| crystal | space group | experiment | theory | remark | result |
|---|---|---|---|---|---|
| Pt3Ag5 | P4/mmm | - | HSE06 | doubtful: it includes the strain energy of another functional's geometry | formation energy from the elements -0.01 eV/atom |
| zirconium(IV) selenide | #186 | ZrSe2 (P-3m1): smallest direct gap = 1.61 eV | HSE06+D3(BJ) | - | calculated Eg^dir 1.634 eV; GH 26.48 GPa; modulus of elasticity (Hill average) 65.86 GPa; c11 126.3 GPa; c12 26.67 GPa; c13 13.47 GPa |
| Pt2B | #123 | - | r2SCAN | - | calculated energy band gap 0.00 eV |
| NiFe13 | #38 | - | r2SCAN | doubtful: it relaxed to a cell whose proportions differ from the given one's by over 8% | density of states within about 0.4 eV of the Fermi energy 0.747 states/eV per atom; electron spin polarization in an energy window around EF -65.05 %; largest single-site spin moment (m_max) 2.925 μB |